Calculated properties

* MgSiP2 [R-3m]: revPBE calculated energy band gap 0.0 eV [expt.: MgSiP2 (chalcopyrite, I-42d): band gap = 2.34 eV (UV-vis-NIR transmittance)]